Simulation summary

| compound | symmetry | case | method | remark | atomic volume [A^3/atom] | measured |
|---|---|---|---|---|---|---|
| cuprite-type silver(I) oxide | - | - | PBEsol | - | 17.3 | volume 17.98 Å³/atom (diffraction) |
| hexagonal zinc telluride | P63mc | - | bond-order (force field) | - | 27.4 | volume 27.59 Å³/atom (diffraction) |
| Cd2ZnSSe2 | Cm | under biaxial strain of -2% in the (100) plane | r2SCAN | - | 25.1 | - |
| CaPb2 | P63/mmc | - | rSCAN | - | 32.4 | - |
| cubic perovskite PbSnO3 | Pm-3m | - | SCAN | - | 13.5 | PbSnO3 (Fd-3m): volume 15.39 Å³/atom (diffraction) |
| B2 nickel monoaluminide | Pm-3m | - | r2SCAN | - | 11.7 | volume 11.96 Å³/atom (diffraction) |
| Pt2Mo-type VNi2 | Immm | +3% uniaxial strain along [100] | PET-OMAD-S (machine-learned potential) | - | 11.1 | unstrained VNi2 (Immm): volume 11.57 Å³/atom (diffraction) |
| KYZn2Sb2 | Pmm2 | under 3 GPa | PET-MAD-S 1.6 (machine-learned potential) | - | 24.2 | - |
| cubic LAO | - | under biaxial strain of -1% in the (001) plane | PET-MAD-S 1.6 (machine-learned potential) | - | 10.6 | unstrained LaAlO3 (Pm-3m): volume 11.11 Å³/atom (diffraction) |
| PbSb2Te4 | R-3m | under biaxial strain of +3% in the (0001) plane | r2SCAN+rVV10 | - | 34.1 | - |
| alpha-iron(III) oxide | - | under biaxial strain of +1.5% in the (0001) plane | rigid-ion Morse (force field) | - | 9.7 | unstrained Fe2O3 (R-3c): volume 10.09 Å³/atom (diffraction) |
| Ru2Pt2GeSi3 | Pm | - | PBE | - | 14.7 | - |
| Co4NiSi10 | C2/m | uniaxial strain ε = -1.2% along [010] | r2SCAN | - | 12.5 | - |
| LuYAl2O6 | P4/mmm | - | SevenNet-l3i5 (machine-learned potential) | - | 10.1 | - |
| ordered AlSe0.75S0.25 | P3m1 | under biaxial strain of +1.5% in the (0001) plane | PET-OMAD-S+D3(BJ) (machine-learned potential) | - | 23.0 | - |
| SnCuO2 | P4mm | - | vdW-DF | - | 17.2 | - |
| Cs3ZnBr5 | I4/mcm | - | SevenNet-0 (machine-learned potential) | - | 41.8 | - |
| HfW2MoN4 | P-3m1 | +1.2% biaxial strain in the (11-20) plane | r2SCAN | - | 10.6 | - |
| Hf2TiSiO8 | Cmm2 | under biaxial strain of -2% in the (100) plane | PBE | - | 10.7 | - |
| RuNiAl2 | Cmmm | uniaxial strain ε = +1% along [100] | PET-MAD-S 1.6 (machine-learned potential) | - | 12.6 | - |
| MnFeCo2Ni4 | Pmm2 | under biaxial strain of +0.75% in the (001) plane | PBEsol | - | 10.7 | - |
| Sc2TaNbN4 | P3m1 | under 5 GPa | PET-MAD-S 1.6 (machine-learned potential) | - | 10.6 | - |
| TaNbO5 | Pm | +1% biaxial strain in the (001) plane | PET-OMat-S (machine-learned potential) | - | 14.5 | - |
| HgPSe3 | C2/m | under biaxial strain of -1% in the (001) plane | PET-MAD-S 1.6+D3(BJ) (machine-learned potential) | - | 25.0 | unstrained HgPSe3 (C2/c): volume 25.06 Å³/atom (diffraction) |
| AlBN2 | P3m1 | -2.4% biaxial strain in the (0001) plane | PBEsol | - | 7.9 | - |
| tetragonal rutile stannic oxide | - | uniaxial strain ε = +1.5% along [001] | PBE | - | 12.7 | unstrained SnO2 (P42/mnm): volume 11.92 Å³/atom (diffraction) |
| ordered HfSe1.5Te0.5 | P-3m1 | P3m1 ordering, 12% unlike pairs | PBE+D3(BJ) | - | 25.2 | - |
| Ag2La2Si3O10 | I4/mmm | - | MACE-MPA-0 (machine-learned potential) | - | 11.4 | - |
| MnFePtNi | Pmmm | - | LDA | doubtful | 11.5 | - |
| CdHgSSe | R3m | under biaxial strain of -1.5% in the (0001) plane | PBEsol | - | 26.4 | - |
| fcc elemental silver | - | - | rVV10 | - | 18.1 | volume 16.87 Å³/atom (diffraction) |
| ordered Ga0.5In0.5N | P3m1 | - | PBE | - | 13.9 | - |